Calculations on ZnCdSn2P3As in P1 with DFT-PBEsol (remark: without LO-TO splitting) yield a highest Γ-point phonon frequency of 336 cm-1.
With DFT-r2SCAN, we obtain for SnCd$_{3}$Se$_{4}$ in #121 (remark: without LO-TO splitting) a highest Γ-point phonon frequency of 174 cm-1.
With DFT-r2SCAN, we obtain for K2TiCl6 in P-3m1 (remark: without LO-TO splitting) a highest Γ-point phonon frequency of 329 cm-1.
Calculations on InLu$_{2}$S in #166 with PET-OMat-S (machine-learned potential) (remark: without LO-TO splitting) yield a highest Γ-point phonon frequency of 295 cm-1.
Calculations on SnSc$_{4}$O$_{8}$ in #12 with SevenNet-l3i5 (machine-learned potential) (remark: without LO-TO splitting) yield a highest Γ-point phonon frequency of 650 cm-1.
With DFT-HSE06, we obtain for VTi$_{2}$Si$_{2}$ in #127 (+0.5% uniaxial strain along [110]) (remark: without LO-TO splitting) a highest Γ-point phonon frequency of 504 cm-1.
With DFT-PBEsol, we obtain for BSi$_{2}$P in #122 (remark: without LO-TO splitting) a highest Γ-point phonon frequency of 764 cm-1.
Calculations on NbSrNO$_{2}$ in #108 (-0.5% uniaxial strain along [110]) with DFT-r2SCAN (remark: without LO-TO splitting) yield a highest Γ-point phonon frequency of 926 cm-1.
Calculations on cesium hexafluoroaurate in #148 with DFT-r2SCAN (remark: without LO-TO splitting) yield a highest Γ-point phonon frequency of 623 cm-1. In experiments on CsAuF6 (R-3), the highest zone-centre phonon is 640 cm⁻¹ (powder, infrared absorption).
With EAM (force field), we obtain for Ta2W2Ti in I4mm (remark: without LO-TO splitting) a highest Γ-point phonon frequency of 249 cm-1.
Calculations on SnCu$_{6}$W in #123 with DFT-PBEsol (remark: without LO-TO splitting) yield a highest Γ-point phonon frequency of 242 cm-1.
Calculations on InSn in P4/mmm (at 4 GPa) with PBEsol+D3(BJ)-ATM (remark: without LO-TO splitting) yield a highest Γ-point phonon frequency of 128 cm-1.
Calculations on TiPdZn2 in F-43m with DFT-PBEsol (remark: without LO-TO splitting) yield a highest Γ-point phonon frequency of 247 cm-1.
Calculations on NiNb$_{4}$ in #12 (on the lattice of Nb4Pd) with DFT-PBEsol (remark: without LO-TO splitting) yield a highest Γ-point phonon frequency of 211 cm-1.
With optPBE-vdW, we obtain for GeBi$_{2}$Te$_{4}$ in #166 (-1.5% uniaxial strain along [0001]) (remark: without LO-TO splitting) a highest Γ-point phonon frequency of 142 cm-1. In the lab, unstrained GeBi2Te4 (R-3m) shows a highest zone-centre phonon of 159.8 cm⁻¹ (single crystal, 4 K, Raman scattering).
Calculations on Al$_{3}$B$_{2}$As$_{5}$ in #44 (+1.5% biaxial strain in the (100) plane) with DFT-r2SCAN (remark: without LO-TO splitting) yield a highest Γ-point phonon frequency of 583 cm-1.